First-principles data

With r2SCAN meta-GGA, we obtain for cadmium-site gold (Au_Cd) in CdInPS in No. 160 (1 in 7) a calculated largest E_g near the Fermi energy of 1.021 eV and a calculated energy gap between occupied and unoccupied states of 0.000 eV. With DFT-LDA, we obtain for aluminum-site silicon (Si_Al) (site 2 of 2) in Al2As3Ga3P2 in No. 8 (1 in 6) a calculated largest E_g near the Fermi energy of 1.336 eV and a calculated energy gap between occupied and unoccupied states of 0.000 eV. With HSE06 hybrid DFT, we obtain for Mo substituting for Ti in Ruddlesden-Popper Sr2TiO4 in I4/mmm (1 in 5) a calculated largest E_g near the Fermi energy of 1.894 eV, a calculated energy gap between occupied and unoccupied states of 1.029 eV and a total spin moment per cell of 1.999 μB. Measurements on undoped Sr2TiO4 (I4/mmm) find a band gap of 3.25 eV (powder, photoelectrochemical photocurrent spectrum). With RS-DDH, we obtain for Ag2SiSnTe4 in No. 42 a calculated largest E_g near the Fermi energy of 0.622 eV and a calculated energy gap between occupied and unoccupied states of 0.622 eV. Calculations on magnesium-site platinum (Pt_Mg) in pyrite-type magnesium peroxide (12.5% Pt) with DFT (PBEsol) (remark: doubtful: the cells may differ in a second way, such as a distortion that only some of them made, so their differences needn't come from the stated change) yield a calculated largest E_g near the Fermi energy of 1.092 eV and a calculated energy gap between occupied and unoccupied states of 1.092 eV. Experimentally, MgO2 (Pa-3) has an optical gap of 4.41 eV (nanostructure, UV-Vis absorption). With DFT (PBEsol), we obtain for a free-standing 2D crystal of MoSeTe a calculated largest E_g near the Fermi energy of 1.361 eV and a calculated energy gap between occupied and unoccupied states of 1.361 eV. Calculations on Cs4Sb2O5 in Cm with DFT (PBEsol) yield a calculated largest E_g near the Fermi energy of 2.823 eV and a calculated energy gap between occupied and unoccupied states of 2.823 eV. With HSE06 hybrid DFT, we obtain for Ti substituting for Sc in LaScO3 in P-6m2 (1 in 12) a calculated largest E_g near the Fermi energy of 2.727 eV and a calculated energy gap between occupied and unoccupied states of 0.000 eV. Experimentally, undoped LaScO3 (Pnma) has a band gap of 6.0 eV (onset of optical conductivity). Calculations on Sc substituting for Y in rock-salt YN in Fm-3m (1 in 16) with r2SCAN meta-GGA yield a calculated largest E_g near the Fermi energy of 0.580 eV and a calculated energy gap between occupied and unoccupied states of 0.580 eV. Measurements on undoped YN (Fm-3m) find a band gap of 1.5 eV. With r²SCAN+SOC, we obtain for aluminum-site mercury (Hg_Al) (site 1 of 2) in ordered In0.25Al0.75P in No. 115 (1 in 12) a calculated largest E_g near the Fermi energy of 1.675 eV and a calculated energy gap between occupied and unoccupied states of 0.000 eV. Calculations on AsGaInSb in No. 8 with PBE0 (remark: doubtful) yield a calculated largest E_g near the Fermi energy of 0.510 eV and a calculated energy gap between occupied and unoccupied states of 0.510 eV. Calculations on a free-standing 2D crystal of ordered GaTe0.5S0.5 with WC yield a calculated largest E_g near the Fermi energy of 1.032 eV and a calculated energy gap between occupied and unoccupied states of 1.032 eV. Calculations on a neutral Te vacancy (next to 3 Ge) in Ge2Bi2STe4 in R3m (36-atom cell) with DD-r²SCANH yield a calculated largest E_g near the Fermi energy of 0.538 eV and a calculated energy gap between occupied and unoccupied states of 0.021 eV. With r²SCAN+rVV10, we obtain for mercury(II) cyanamide in No. 14 a calculated largest E_g near the Fermi energy of 2.199 eV and a calculated energy gap between occupied and unoccupied states of 2.199 eV. With optB88-vdW, we obtain for chalcopyrite CuGaTe2 in I-42d a calculated largest E_g near the Fermi energy of 0.217 eV and a calculated energy gap between occupied and unoccupied states of 0.217 eV. In the lab, it shows a band gap of 1.24 eV (chalcopyrite, direct). With DFT (PBEsol), we obtain for neutral silicon on the tin site (Si_Sn) in ordered Sn0.1Si0.9 in No. 82 (40-atom cell) a calculated largest E_g near the Fermi energy of 0.479 eV and a calculated energy gap between occupied and unoccupied states of 0.479 eV. Calculations on O8SiTi3 in No. 8 with r2SCAN meta-GGA yield a calculated largest E_g near the Fermi energy of 3.111 eV and a calculated energy gap between occupied and unoccupied states of 3.111 eV. Calculations on germanium-site tin (Sn_Ge) in GeSi5 in No. 38 (1 in 12) with WC yield a calculated largest E_g near the Fermi energy of 0.239 eV and a calculated energy gap between occupied and unoccupied states of 0.239 eV. With r²SCAN+rVV10, we obtain for Br3CdIn in No. 62 a calculated largest E_g near the Fermi energy of 2.608 eV and a calculated energy gap between occupied and unoccupied states of 2.608 eV. Calculations on I substituting for S (next to 4 Cd) in Cd3ZnS2Te2 in Pm (1 in 8) with DFT (PBEsol) yield a calculated largest E_g near the Fermi energy of 0.454 eV and a calculated energy gap between occupied and unoccupied states of 0.000 eV. With TASK, we obtain for scandium-site cadmium (Cd_Sc) in LaScSe4Tl2 in No. 10 (1 in 4) a calculated largest E_g near the Fermi energy of 1.705 eV and a calculated energy gap between occupied and unoccupied states of 0.000 eV. Calculations on a neutral sulfur vacancy defect (Vac_S) in Cl2Mn2S in No. 12 (30-atom cell) with HSE06 hybrid DFT yield a calculated largest E_g near the Fermi energy of 1.704 eV, a calculated energy gap between occupied and unoccupied states of 1.704 eV, a total spin moment per cell of 0.000 μB and a largest atomic spin magnetic moment of 4.541 μB. With DFT (PBEsol), we obtain for FrNa2AsS4 in I-42m a calculated largest E_g near the Fermi energy of 1.965 eV and a calculated energy gap between occupied and unoccupied states of 1.965 eV. Calculations on Mg6TiO8 in Fm-3m with ωB97X yield a calculated largest E_g near the Fermi energy of 10.59 eV and a calculated energy gap between occupied and unoccupied states of 10.59 eV.